Task: estimate the r2SCAN+D3(BJ) result for InGa₂TeSe₂ (space group P3m1, no. 156) (biaxial ε∥ = +1.2%, (0001) plane).
Answer: average volume per atom 28.5 Å³ per atom

Task: estimate the mBEEF result for Cu₂AlBSe₄ (space group I-4, no. 82).
Answer: direction-averaged hole mass mh (harmonic mean) 0.585 m₀

Task: estimate the GGA-PBEsol result for Ag₅Cu (space group P4/mmm, no. 123).
Answer: average volume per atom 15.8 Å³ per atom

Q: What does rev-vdW-DF2 give for TaCr2 (space group Fd-3m)?
A: The N(E) within ~0.2 eV of EF is 1.033 states/eV per atom.

Task: estimate the r2SCAN meta-GGA result for KRb₃Pd₂H₄ (space group Amm2, no. 38) (uniaxial strain ∥ [010]: -2.4%) (remark: without LO-TO splitting).
Answer: maximum zone-center phonon frequency (no LO-TO splitting) 1672 cm⁻¹

Q: What does r2SCAN meta-GGA give for B1 CrC (biaxial ε∥ = +1.6%, (110) plane) (remark: without LO-TO splitting)?
A: The maximum zone-center phonon frequency (no LO-TO splitting) is 446 cm⁻¹.

Q: What does MS-PBEl give for Nb₂In (space group I4/mmm, no. 139)?
A: The N(E) within ~0.2 eV of EF is 0.788 states/eV per atom and the average band velocity magnitude at EF is 3.540 10⁵ m/s.

Task: estimate the DFT-LDA result for LaRhBN (space group P4/nmm).
Answer: formation energy -1.30 eV per atom

Task: estimate the GGA-PBEsol result for NaAlSi (space group P6₃/mmc, no. 194) (remark: doubtful: two programs disagree under PBEsol).
Answer: c-axis lattice thermal conductivity at 300 K 1.292 W/(m K)

Q: What does r2SCAN meta-GGA give for ZrCo₃B (space group Pm-3m, no. 221) (remark: doubtful: the average over energy may be far from the value at the Fermi level itself, and can even change the other way)?
A: The N(E) within ~0.2 eV of EF is 0.316 states/eV per atom.

Task: estimate the optB88-vdW result for Ti₃S₂Se₄ (space group P3m1, no. 156) (biaxial ε∥ = +0.5%, (0001) plane).
Answer: average volume per atom 21.8 Å³ per atom

Task: estimate the HSE06 hybrid DFT result for MgPbF₆ (space group R-3, no. 148).
Answer: formation energy -2.62 eV per atom

Task: estimate the HSE06 hybrid DFT result for PtAgCuAl (space group P4₂/mmc, no. 131).
Answer: formation energy -0.42 eV per atom

Task: estimate the GGA-PBEsol result for KAg₂PO₄ (space group I-42m, no. 121).
Answer: formation energy -1.47 eV per atom

Q: What does mBEEF give for NbRu₃B (space group Pm-3m, no. 221)?
A: The formation energy is -0.29 eV per atom.

Task: estimate the HSE06 hybrid DFT result for Eu2BiSb2 (space group Immm).
Answer: formation energy -0.89 eV per atom

Q: What does GGA-PBEsol give for BaZnTe₂O₇ (space group Ama2, no. 40) (at a pressure of 2.5 GPa)?
A: The calculated bandgap energy is 1.82 eV.

Q: What does SevenNet-0 (machine-learned potential) give for Ni₃Sb (space group Pm-3m, no. 221)?
A: The average volume per atom is 12.9 Å³ per atom.
Experiment gives Ni3Sb (Pmmn) a volume of 13.02 Å³/atom (diffraction).

Q: What does DFT-LDA give for BN (space group Fmm2, no. 42)?
A: The calculated direct band gap is 4.391 eV.
Measurements on BN (hexagonal (layered), P63/mmc) find a smallest direct gap of 6.42 eV (film, 300 K, photocurrent excitation spectroscopy).

Q: What does r2SCAN meta-GGA give for AgLa2Y (space group I-4m2)?
A: The ρ is 6.586 g/cm3, the avg. NN distance rNN is 3.376 Å, the lattice parameter a is 4.775 Å, the c-axis lattice parameter is 10.50 Å and the ⟨d⟩ from the Ag site to its 12 NNs is 3.491 Å.

Task: estimate the GGA-PBEsol result for LiMgSc₂Pt₂ (space group P-1, no. 2).
Answer: N(E) within ~0.4 eV of EF 0.614 states/eV per atom, maximum phonon frequency at Γ (simulation cell) 494.0 cm⁻¹ and ΔE_mix vs. Cmcm MgScPt and Cmcm LiScPt -2.183 meV per atom

Q: What does HSE06 hybrid DFT give for Cs₂Na₂OIBr (space group I4mm, no. 107)?
A: The calculated direct band gap is 2.785 eV.

Task: estimate the GGA-PBEsol result for ScCa₂BiO₆ (space group R3, no. 146) (remark: without LO-TO splitting).
Answer: maximum zone-center phonon frequency (no LO-TO splitting) 653 cm⁻¹

Q: What does DD-r2SCANH+SOC give for BaMgAsBr (space group P4/nmm, no. 129) (+2% biaxial (110) strain at constant perpendicular cell length)?
A: The calculated bandgap energy is 2.33 eV.